Ta (Im-3m), +3% biaxial strain in the (110) plane by optB88-vdW -> N(E) within ~0.2 eV of E$_F$ 1.473 states/eV per atom, average v$_F$ 5.477 10⁵ m/s, average of the two in-plane principal stresses (tension taken as positive) 6.376 GPa
Ge1 Ni1 Pd3 Si3 (No. 6) by PET-OMat-S (machine-learned potential) -> G$_H$ 49.07 GPa, isotropic Young's modulus in the Voigt–Reuss–Hill (VRH) scheme 131.7 GPa
cadmium metastannate (CdSnO$_3$) (No. 155), (0001)-plane biaxial strain: +3% by DFT (PBEsol) -> calculated minimum direct band gap 0.551 eV [measured: unstrained CdSnO3 (Pnma): band gap 3.0 eV (powder)]
CoIrNi2Si8 (R-3m), +1% uniaxial strain along [0001] by DFT (PBEsol) -> a 3.828 Å, c 38.20 Å, density 6.096 g/cc, avg. NN distance r$_{NN}$ 2.325 Å, minimum first-shell distance around Ni 2.327 Å, distance from nickel to the furthest atom in its first coordination sphere 2.363 Å
Al3 Ga2 In3 N8 (No. 156) by HSE06@PBE -> calculated minimum direct band gap 1.511 eV
Lu2O3 (R-3c) by TPSS (remark: doubtful: the result may have an error that comes from the set-up or the analysis) -> electron effective mass 0.38 m_0
rock-salt magnesium sulfide by DFT (PBEsol) -> a 5.180 Å, density 2.694 g/cc, avg. NN distance r$_{NN}$ 2.590 Å, minimum first-shell distance around S 2.590 Å, distance from sulfur to the furthest atom in its first coordination sphere 2.590 Å [measured: a = 5.19 Å (cF8), density 2.68 g/cm³ (cubic, 298 K)]
Hg1 S1 Te4 (No. 59), under an applied pressure of 3 GPa by DFT (r2SCAN) -> density 7.445 g/cc, avg. NN distance r$_{NN}$ 2.777 Å, minimum first-shell distance around Hg 2.904 Å, distance from mercury to the furthest atom in its first coordination sphere 3.093 Å, dilatation ΔV/V -16.49 %
Al3As2Sb (Cm) by PBE0 -> calculated energy gap 2.1 eV
TiSnSe4 (P-3m1) by rev-vdW-DF2 -> a 3.710 Å, c 12.09 Å, density 5.557 g/cc, avg. NN distance r$_{NN}$ 2.651 Å
HfZrO4 (Pc), +1.5% biaxial strain in the (010) plane by DFT (PBE) -> a 5.152 Å, b lattice parameter 5.242 Å, c 5.181 Å, density 7.921 g/cc, avg. NN distance r$_{NN}$ 2.086 Å, minimum first-shell distance around Zr 2.067 Å
Al1 Cd1 Cl1 S2 (No. 10), under an applied pressure of 3 GPa by DFT-LDA -> calculated minimum direct band gap 1.708 eV
C2 Ge2 Si3 Sn1 (No. 25) by PW91+SOC -> N(E) within ~0.2 eV of E$_F$ 0.270 states/eV per atom
Ni3Pt (Fm-3m) by DFT (PBE) -> N(E) within ~0.2 eV of E$_F$ 1.662 states/eV per atom, average v$_F$ 2.310 10⁵ m/s, spin polarization ratio near the Fermi energy -49.79 %, largest on-site spin moment 0.634 μB
Ga3 In2 Sb5 (No. 44), uniaxial [100] strain of -1.2% by DFT (r2SCAN) -> distance from gallium to the furthest atom in its first coordination sphere 2.683 Å, mean transverse normal strain 0.289 %
Se6 Sn2 Ti1 (No. 12), uniaxial [010] strain of -0.5% by PBE+D3(BJ) -> distance from titanium to the furthest atom in its first coordination sphere 2.587 Å, mean transverse normal strain 0.170 %
BaSr2Cl6 (P-6), -4.5% biaxial strain in the (0001) plane, other dimensions held by BLYP -> electron effective mass 0.57 m_0
Pb3S2Se (P-3m1) by AM05 -> bulk modulus K 54 GPa
β-germanium nitride, (0001)-plane biaxial strain: +1.2% by hybrid DFT (HSE06) -> calculated minimum direct band gap 3.228 eV
Br1 Cl2 La1 (No. 6) by PBE+D3 -> atomic volume 28 A^3/atom
MnFe2Co (P2/m), +1% biaxial strain in the (001) plane by DFT-LDA -> net magnetic moment μ 1.9 Bohr magnetons per atom
Al1 In3 P4 (No. 160), (0001)-plane biaxial strain: +1% by DFT (PBEsol) (remark: doubtful) -> one-third of the trace of the high-frequency dielectric tensor 10.62, long-wavelength refractive index n$_∞$ averaged over polarisation directions 3.258
Mn1 Ni1 Rh1 Sn1 (No. 216) by DFT (PBE) -> formation energy -0.2 eV per atom
zirconium oxysulfide (ZrOS) (No. 119) by DFT (PBEsol) -> formation energy -2.0 eV per atom
Al3 N5 Y2 (No. 71), in the Y$_2$Sc$_3$N$_5$ lattice by PET-MAD-S 1.6 (machine-learned potential) -> lowest optical phonon frequency at Γ (imaginary shown as negative) -321.5 cm^-1
C2 Hf1 Si1 (No. 156) by PET-OMat-S (machine-learned potential) -> atomic volume 13 A^3/atom
Ti$_3$C$_2$Si MAX phase, (0001)-plane biaxial strain: -0.8% by DFT (PBE) -> a 3.050 Å, c 17.82 Å, density 4.529 g/cc, avg. NN distance r$_{NN}$ 2.204 Å, minimum first-shell distance around Si 2.702 Å, distance from silicon to the furthest atom in its first coordination sphere 2.702 Å [measured: unstrained Ti3C2Si (312 MAX phase, P63/mmc): a = 3.067, c = 17.671 Å; unstrained Ti3C2Si (P63/mmc): density 4520 kg/m³, or 4.52 g/cm³]
InS (P63/mmc), started as NiAs type by rev-vdW-DF2 -> total density of states (TDOS) at E$_F$ 0.316 states/eV per atom, average v$_F$ 7.341 10⁵ m/s
Ge3 N8 Si1 Sn2 (No. 12), uniaxial [100] strain of +1.6% by DFT (PBEsol) -> distance from silicon to the furthest atom in its first coordination sphere 1.980 Å, mean transverse normal strain -0.322 %
Si2C3 (R3m), at 3 GPa by rev-vdW-DF2 -> N(E) within ~0.2 eV of E$_F$ 0.184 states/eV per atom
Ge1 O8 Zr3 (No. 121), (001)-plane biaxial strain: +0.8% by PET-OMat-S (machine-learned potential) -> strain-induced change in total energy 1.996 meV per atom, average of the two in-plane principal stresses (tension taken as positive) 3.544 GPa
B2 NiMn, (001)-plane biaxial strain: -1% by PET-OMat-S (machine-learned potential) -> strain-induced change in total energy 0.468 meV per atom, average of the two in-plane principal stresses (tension taken as positive) -0.609 GPa